First-principles data

Q: What does DFT-r2SCAN give for a sheet of BiSb3SeTe5 (+2% uniaxial strain in its plane, at right angles to a shortest lattice vector)?
A: The unit-cell edge length a is 4.263 angstrom, the lattice parameter b is 7.575 angstrom, the mean nearest-neighbor separation is 2.933 angstrom, the out-of-plane distance between the outermost atoms is 7.481 angstrom, the minimum distance from Te to its nearest neighbors is 2.928 angstrom and the longest Te bond length in the first coordination shell is 3.399 angstrom.

Q: What does DFT-r2SCAN give for IrMn2 (space group No. 12) (under 6 GPa pressure)?
A: The unit-cell edge length a is 9.205 angstrom, the lattice parameter b is 2.598 angstrom, the c-axis length is 6.021 angstrom, the ρ is 14.41 g/cm³, the mean nearest-neighbor separation is 2.414 angstrom and the minimum distance from Mn to its nearest neighbors is 2.346 angstrom.

Task: estimate the r2SCAN+D3(BJ) result for Se2Ti (space group No. 186) (biaxial ε∥ = -1%, (0001) plane).
Answer: unit-cell edge length a 3.501 angstrom, c-axis length 12.36 angstrom, ρ 5.210 g/cm³, mean nearest-neighbor separation 2.538 angstrom, minimum distance from Se to its nearest neighbors 2.537 angstrom and longest Se bond length in the first coordination shell 2.542 angstrom
Measurements on unstrained Se2Ti (hexagonal, P-3m1) find a density of 5.26 g/cm³.

Q: What does r2SCAN+D3(BJ) give for NbMo3Se6Te2 (space group P3m1) (at 6 GPa)?
A: The unit-cell edge length a is 3.325 angstrom, the c-axis length is 25.02 angstrom, the ρ is 7.693 g/cm³, the mean nearest-neighbor separation is 2.553 angstrom, the minimum distance from Nb to its nearest neighbors is 2.540 angstrom and the longest Nb bond length in the first coordination shell is 2.744 angstrom.

Q: What does DFT-r2SCAN give for Ba2In7Sn (space group No. 115)?
A: The unit-cell edge length a is 5.081 angstrom, the c-axis length is 11.87 angstrom, the ρ is 6.484 g/cm³, the mean nearest-neighbor separation is 3.096 angstrom, the minimum distance from Sn to its nearest neighbors is 2.980 angstrom and the longest Sn bond length in the first coordination shell is 2.980 angstrom.

Q: What does DFT-r2SCAN give for Sc4TeS2 (space group Cmcm) (+0.5% biaxial strain in the (010) plane)?
A: The unit-cell edge length a is 3.770 angstrom, the lattice parameter b is 12.17 angstrom, the c-axis length is 12.55 angstrom, the ρ is 4.287 g/cm³, the mean nearest-neighbor separation is 2.570 angstrom and the minimum distance from Sc to its nearest neighbors is 2.491 angstrom.

Q: What does DFT-PBEsol give for FNiO2 (space group No. 20)?
A: The unit-cell edge length a is 5.230 angstrom, the lattice parameter b is 6.115 angstrom, the c-axis length is 4.682 angstrom, the ρ is 4.866 g/cm³ and the mean nearest-neighbor separation is 1.596 angstrom.

Q: What does DFT-r2SCAN give for Bi2FInO4 (space group No. 12) (biaxial ε∥ = +1.6%, (001) plane)?
A: The unit-cell edge length a is 10.81 angstrom, the lattice parameter b is 3.481 angstrom, the c-axis length is 6.781 angstrom, the ρ is 8.896 g/cm³, the mean nearest-neighbor separation is 2.280 angstrom and the minimum distance from O to its nearest neighbors is 2.198 angstrom.

Task: estimate the DFT-r2SCAN result for Ag5Cu3 (space group No. 123).
Answer: unit-cell edge length a 2.872 angstrom, c-axis length 14.68 angstrom, ρ 10.01 g/cm³ and mean nearest-neighbor separation 2.674 angstrom

Task: estimate the DFT-r2SCAN result for Ga2AlNP2 (space group P3m1).
Answer: unit-cell edge length a 3.643 angstrom, c-axis length 17.95 angstrom, ρ 3.901 g/cm³ and mean nearest-neighbor separation 2.147 angstrom

Q: What does rVV10 give for As2SbSn (space group No. 160)?
A: The unit-cell edge length a is 4.061 angstrom, the c-axis length is 23.24 angstrom, the ρ is 5.858 g/cm³ and the mean nearest-neighbor separation is 2.779 angstrom.

Task: estimate the DFT-r2SCAN result for Hf2Ni4ZnGa (space group P-3m1) (+0.8% uniaxial strain along [1-100]).
Answer: unit-cell edge length a 4.058 angstrom, c-axis length 7.932 angstrom, ρ 10.73 g/cm³, mean nearest-neighbor separation 2.487 angstrom, minimum distance from Ga to its nearest neighbors 2.431 angstrom and longest Ga bond length in the first coordination shell 2.444 angstrom

Q: What does DFT-r2SCAN give for Al2InN7Sc4 (space group No. 166) (under 1.5 GPa pressure)?
A: The unit-cell edge length a is 3.117 angstrom, the c-axis length is 53.23 angstrom, the ρ is 4.969 g/cm³, the mean nearest-neighbor separation is 2.186 angstrom, the minimum distance from Al to its nearest neighbors is 2.116 angstrom and the longest Al bond length in the first coordination shell is 2.136 angstrom.

Task: estimate the HSE06+D3 result for C34H44 (space group No. 2) (under 0.5 GPa pressure).
Answer: unit-cell edge length a 5.266 angstrom, lattice parameter b 8.370 angstrom, c-axis length 14.73 angstrom, ρ 1.215 g/cm³, mean nearest-neighbor separation 1.128 angstrom and minimum distance from C to its nearest neighbors 1.079 angstrom
Experiment gives C34H44 (P-1) a = 5.392, b = 8.66, c = 15.19 Å (single crystal, 223.2 K, single-crystal X-ray diffraction, on the paper's own axes).

Task: estimate the r2SCAN+rVV10 result for ZrPt4S7Se3 (space group P3m1) (+0.8% biaxial strain in the (0001) plane).
Answer: unit-cell edge length a 3.649 angstrom, c-axis length 26.22 angstrom, ρ 7.321 g/cm³, mean nearest-neighbor separation 2.462 angstrom, minimum distance from S to its nearest neighbors 2.410 angstrom and longest S bond length in the first coordination shell 2.555 angstrom

Task: estimate the DFT-r2SCAN result for N5Sc4Y (space group No. 166) (-1% strain applied along the [1-100] axis).
Answer: unit-cell edge length a 3.223 angstrom, c-axis length 39.83 angstrom, ρ 4.682 g/cm³, mean nearest-neighbor separation 2.271 angstrom, minimum distance from Sc to its nearest neighbors 2.260 angstrom and longest Sc bond length in the first coordination shell 2.279 angstrom